Simulation summary

Formula & Symmetry & Case & Method & Remark & Result & measured \\
\hline
Cs2Ge2Cl3Br3 & Cm & - & LDA & - & average volume per atom 29.6 Å^3/atom & - \\
AlGaN2 & Pmc21 & ε_[010] = -3%, uniaxial & PBEsol & - & calculated direct gap Eg,dir 2.940 eV & - \\
Ga3STe2 & P-3m1 & ordering with P-3m1 symmetry, 17% of pairs unlike & PET-MAD-S 1.6 (machine-learned potential) & - & E_rel (reference: P-3m1 ordering, 33% unlike pairs) -5.058 meV atom⁻¹ & - \\
SnSiC2 & P-6m2 & - & r2SCAN & - & calculated bandgap 0.68 eV & - \\
W3MoB8 & P3m1 & - & PBE & - & DOS within ~0.4 eV of EF 0.284 states/eV per atom & - \\
B2 AuMg & Pm-3m & at 8 GPa & PBEsol & - & DOS within ~0.2 eV of EF 0.255 states/eV per atom; mean magnitude of the group velocity on the Fermi surface 13.18 10⁵ m/s; temperature of fusion (T_fus) 1875 K & AuMg (Pm-3m) at ambient pressure: melting point 1160 °C (thermal analysis) \\
AlB2N4Sc & P3m1 & - & PBEsol & - & reciprocal of the direction-averaged inverse hole effective mass 0.781 m0 & - \\
As3Ga4Sb & P-43m & fixed In4SbAs3 cell & MACE-MPA-0 (machine-learned potential) & - & bulk modulus B 20 GPa & - \\
CdNiV & Amm2 & - & PBE & - & formation enthalpy 0.31 eV atom⁻¹ & - \\
CdO4Zn3 & P1 & ordering with P1 symmetry, 42% of pairs unlike & WC & - & formation enthalpy -1.41 eV atom⁻¹ & - \\
Ge3N8Si3 & P-6 & -2% isotropic strain within the (0001) plane & PBE & - & strain perpendicular to the (0001) plane 0.902 % & - \\
hcp La & P63/mmc & +1.6% isotropic strain within the (0001) plane & PET-OMat-S (machine-learned potential) & - & E(ε) − E(0) 2.002 meV atom⁻¹; half-trace of the in-plane stress tensor (compression negative) 0.505 GPa & - \\
brookite O2Ti & - & +1.5% isotropic strain within the (100) plane & rigid-ion Morse (force field) & - & minimum optical phonon frequency ω_min at the Γ point (imaginary modes negative) 145.2 cm⁻¹ & - \\
AgAuPb3 & C2 & - & PBE & - & DOS within ~0.2 eV of EF 0.436 states/eV per atom & - \\
Ag6InZn & P4/mmm & -2.4% uniaxial deformation along [100], cell otherwise fixed & PBE & - & mean nearest-neighbor separation 2.862 Å; minimum distance from In to its nearest neighbors 2.916 Å; maximum first-shell In–neighbour separation r_max 2.994 Å & - \\
Zn2TiSnO6 & R3 & +1.5% uniaxial strain along [0001], other dimensions held & PBEsol & - & electron band mass 1.27 m0 & - \\
Pb4SeTe3 & R-3m & +2.4% isotropic strain within the (0001) plane & LDA & - & strain perpendicular to the (0001) plane -2.689 % & - \\
Hg3SeTe2 & P-3m1 & at 1 GPa & PBE & - & average volume per atom 27.0 Å^3/atom & - \\
AgCu3O2 & Cmce & +2% isotropic strain within the (001) plane & r2SCAN & - & electron band mass 1.47 m0 & - \\
fcc Ag & - & - & r2SCAN & - & average volume per atom 17.3 Å^3/atom & volume 17.05 Å³/atom (293 K, diffraction) \\
InS & - & ultrathin sheet, biaxially strained in plane by -0.75% & PBEsol & - & valence band maximum below the vacuum level 6.45 eV & - \\
Nb3Zr & Cmmm & +2.4% isotropic strain within the (001) plane & PBE & - & average volume per atom 19.5 Å^3/atom & - \\
AsMg10Tl & Amm2 & - & SevenNet-l3i5 (machine-learned potential) & doubtful: it relaxed to a cell whose proportions differ from the given one's by over 8% & formation enthalpy -0.04 eV atom⁻¹ & - \\
SSeW & P-6m2 & +1% isotropic strain within the (0001) plane & PBE+D3(BJ) & - & average volume per atom 18.9 Å^3/atom & - \\
TaW & Amm2 & - & PBEsol & - & DOS within ~0.2 eV of EF 0.710 states/eV per atom & - \\
LaSi2NbO8 & I-4m2 & +2.4% biaxial strain in the (100) plane & HSE06@PBE & - & calculated direct gap Eg,dir 4.137 eV & - \\
CdHgSe2 & P3m1 & - & PBE+D3 & - & minimum optical phonon frequency ω_min at the Γ point (imaginary modes negative) 17.27 cm⁻¹ & - \\
Cd2SeTe & R3m & - & r2SCAN & - & polycrystalline shear wave velocity 1.619 km/s; Debye characteristic temperature from elastic data 170.8 K & - \\
Cd2Se3Zn & P3m1 & - & GW (G0W0 from LDA) & - & calculated direct gap Eg,dir 1.154 eV & Cd2Se3Zn (alloy, P63mc): band gap 1.99 eV (295 K, photoluminescence) \\
AlN2Sc & P4/mmm & +2.4% isotropic strain within the (100) plane & GW (G0W0 from LDA) & - & calculated bandgap 1.66 eV & - \\
Co2Pd & P-3m1 & under biaxial strain of -3% in the (0001) plane, other dimensions fixed & MACE-MPA-0 (machine-learned potential) & - & E(ε) − E(0) 36.32 meV atom⁻¹; half-trace of the in-plane stress tensor (compression negative) -16.96 GPa & - \\
Sc2ZnSiO6 & P21/c & +2.25% shear strain between [100] and [010] & HSEsol & - & calculated bandgap 6.23 eV & - \\